DFT results

Task: estimate the PBE result for a (001)-oriented slab of CuNi₃Sn₂ (film thickness ca. 13 Å, Miller indices {001} in the underlying tetragonal lattice, Si substitution at the outermost Sn positions).
Answer: E_vac − EF 4.43 eV

Task: estimate the PBEsol result for a Mg-on-Tl substitution (Mg_{Tl}) in tetragonal thallium indium selenide (25% Mg doping).
Answer: theoretical largest eigenvalue gap in the neighborhood of the Fermi level 0.231 eV and theoretical energy separation between the highest filled and lowest empty states 0.000 eV
When undoped TlInSe2 (I4/mcm) is measured, the band gap is 1.22 eV (single crystal, 300 K, indirect).

Task: estimate the CHGNet 0.3.0 (machine-learned potential) result for fcc lanthanum metal.
Answer: volume per atom 37.7 Å3/atom
Experiment gives it a volume of 37.30 Å³/atom (diffraction).

Task: estimate the PBEsol result for In₂GaAs₃ (I-4m2).
Answer: unit-cell edge length a 4.204 Å, unit-cell edge length c 17.88 Å, volumetric mass density 5.507 g cm⁻³, nearest-neighbor distance averaged over all atoms 2.555 Å and shortest interatomic distance 2.493 Å